Simulation summary

ordered In$_{0.5}$Ga$_{0.5}$Sb$_{0.25}$As$_{0.75}$ in R3m, rhombohedral by GFN1-xTB (tight binding) => cell volume per atom 26.6 A^3/atom
ordered Sn$_{0.25}$Ge$_{0.25}$Si$_{0.5}$O$_2$ in Imm2, orthorhombic, +1.5% strain applied along the [010] axis by rigid-ion Morse (force field) => cell volume per atom 9.6 A^3/atom
MnFePtNi in Pmm2, orthorhombic, -0.5% biaxial strain parallel to (001) by MACE-MPA-0 (machine-learned potential) => cell volume per atom 13.1 A^3/atom
CsPbSnI$_5$ in Fmmm, orthorhombic, -0.5% strain applied along the [010] axis by PET-OMAD-S (machine-learned potential) => cell volume per atom 38.9 A^3/atom
SnHfGe$_2$ in R3m, rhombohedral by PBEsol => cell volume per atom 22.4 A^3/atom
InScNP in P3m1, trigonal, +2.25% biaxial strain parallel to (0001) by PET-OMAD-S (machine-learned potential) => cell volume per atom 19.6 A^3/atom
ordered Mg$_{0.25}$Cd$_{0.25}$Zn$_{0.5}$S in P3m1, trigonal, -1% strain applied along the [0001] axis by PBEsol (remark: doubtful: the cell isn't fully relaxed) => cell volume per atom 21.6 A^3/atom
BeSc$_2$P$_2$S in P$\bar{6}$m2, hexagonal, P = 3 GPa by PET-MAD-S 1.6+D3(BJ) (machine-learned potential) => cell volume per atom 20.1 A^3/atom
ruthenium in Fm$\bar{3}$m, cubic by GFN1-xTB (tight binding) => cell volume per atom 14.0 A^3/atom [observed: Ru (P63/mmc): volume 13.55 Å³/atom (diffraction)]
AgCrZrS$_4$ in P2/m, monoclinic by PBE => cell volume per atom 20.7 A^3/atom
NbMo$_3$C$_2$N$_2$ in P3m1, trigonal by r2SCAN => cell volume per atom 10.4 A^3/atom
gallium(II) sulfide in R3m, rhombohedral by r2SCAN+D4 => cell volume per atom 21.7 A^3/atom [observed: GaS (P63/mmc): volume 21.57 Å³/atom (diffraction)]
ordered W$_{0.5}$Mo$_{0.5}$Te$_2$ in C2/m, monoclinic, -0.8% strain applied along the [001] axis by rev-vdW-DF2 => cell volume per atom 25.3 A^3/atom
AgPd6AuSn4 in P-3m1, at 3 GPa by PBE => cell volume per atom 17.4 A^3/atom
CdSnZn$_2$O$_4$ in Imm2, orthorhombic, P = 2.5 GPa by MACE-MPA-0+D3(BJ) (machine-learned potential) => cell volume per atom 14.3 A^3/atom
Zr2TiS3Se3 in P3m1 by LDA => cell volume per atom 21.1 A^3/atom